First-principles data

Fe3O4 [R-3] was studied in HSE06, where its atomic volume equals 13.8 Å3/atom. As measured, Fe3O4 (Fd-3m) has a volume of 10.57 Å³/atom (diffraction).
Sr$_2$YAlO$_5$ [Pbcm] was studied in r2SCAN, where its atomic volume equals 13.5 Å3/atom.
SrCu$_2$RhN$_3$ [P$\bar{1}$] was studied in r2SCAN, where its atomic volume equals 14.5 Å3/atom.
Within r2SCAN+rVV10, NaLiBeS$_2$ [P3m1] is found to have an atomic volume of 16.1 Å3/atom.
Within HSE06, rock-salt CoO is found to have an atomic volume of 9.6 Å3/atom. As measured, it has a volume of 9.71 Å³/atom (diffraction).
Within r2SCAN, K$_3$CuSb$_2$ [P2$_1$] is found to have an atomic volume of 36.6 Å3/atom.
Within r2SCAN, CaCoSi [P4/nmm] is found to have an atomic volume of 18.2 Å3/atom.
Within r2SCAN, Hf$_2$V$_5$Ni$_3$ [Pmma] is found to have an atomic volume of 14.1 Å3/atom.